Calculated properties

Within MACE-MPA-0 (machine-learned potential), GaFe2 (Cmmm) is found to have a V/N of 12.9 Å3/atom. Experimentally, AlPS4 (P222) has a volume of 23.99 Å³/atom (diffraction). AlPS4 (aluminum thiophosphate) (P222) was studied in PET-MAD-S 1.6+D3(BJ) (machine-learned potential), where its V/N equals 25.4 Å3/atom. ZnMgF4 (I41/amd) was studied in DFT-PBE, where its V/N equals 10.7 Å3/atom. MnCdSeTe (Cm) (biaxially strained by -0.5% in the (001) plane) was studied in DFT-PBEsol, where its V/N equals 29.0 Å3/atom. When unstrained CuAl (C2/m) is measured, the volume is 14.03 Å³/atom (diffraction). Within EAM (force field), CuAl (R-3m) (under uniaxial strain of -1.2% in the [0001] direction) is found to have a V/N of 12.9 Å3/atom. Sc2GeSiO7 (Cm) (biaxially strained by -3% in the (001) plane) was studied in MACE-MPA-0+D3(BJ) (machine-learned potential), where its V/N equals 11.8 Å3/atom. Within r2SCAN+rVV10, Hf2WVO8 (Cmmm) is found to have a V/N of 11.8 Å3/atom. Nb5TaC6 (P-6) (biaxially strained by -2% in the (0001) plane) was studied in DFT-PBEsol, where its V/N equals 11.7 Å3/atom. When Rh (Fm-3m) at ambient pressure is measured, the volume is 13.75 Å³/atom (diffraction). face-centered cubic rhodium metal (at 9 GPa) was studied in MEAM (force field), where its V/N equals 13.3 Å3/atom. Within DFT-PBEsol, TiHfSrBaO6 (Pmmm) is found to have a V/N of 13.1 Å3/atom. As measured, unstrained PtNa2O2 (Immm) has a volume of 13.71 Å³/atom (diffraction). Within DFT-r2SCAN, PtNa2O2 (Immm) (under uniaxial strain of +1.5% in the [001] direction) is found to have a V/N of 13.6 Å3/atom. Within MACE-MPA-0 (machine-learned potential), SnGe (R-3m) is found to have a V/N of 28.9 Å3/atom.